Calculated properties

crystal & space group & theory & remark & formation energy [eV per atom] & experimental value \\
\hline
tetragonal ordered EuS$_{0.5}$Te$_{0.5}$ & P4/mmm, No. 123 & MACE-MPA-0 (machine-learned potential) & - & -1.8 & - \\
Hf1 O6 Ru1 Sn2 & C2/m & PBEsol & - & -1.8 & - \\
tetragonal Li$_{2}$PbNb$_{2}$O$_{7}$ & I4/mmm, No. 139 & r2SCAN+rVV10 & - & -2.6 & - \\
monoclinic InTe (indium(II) telluride) & C2/m, No. 12 & PET-MAD-S 1.6 (machine-learned potential) & doubtful: it includes the strain energy of another functional's geometry & -0.4 & InTe (I4/mcm): formation enthalpy = -71.2 kJ/mol (298.15 K, direct synthesis in a calorimetric bomb) \\
monoclinic GeSi$_{5}$C$_{5}$Sn & Cm, No. 8 & PBE & - & 0.3 & - \\
La3Ge2N3O4 & I-4m2 & LAK & doubtful: it includes the strain energy of another functional's geometry & -2.0 & - \\
monoclinic MnCo$_{3}$ & C2/m, No. 12 & PBE & - & 0.1 & - \\
Mg2HfZrO6 & Fm-3m & r2SCAN & - & -2.8 & - \\
MgSiSb2 & Pna21 & PET-MAD-S 1.6 (machine-learned potential) & - & -0.1 & - \\
orthorhombic ordered In$_{0.5}$Al$_{0.5}$N & Pna2$_{1}$, No. 33 & PBE & - & -0.6 & - \\
ilmenite cadmium metastannate & - & MACE-MPA-0+D3(BJ) (machine-learned potential) & - & -1.7 & - \\
trigonal TiSi$_{2}$C$_{3}$ & P3m1, No. 156 & LDA & doubtful: it includes the strain energy of another functional's geometry & -0.2 & - \\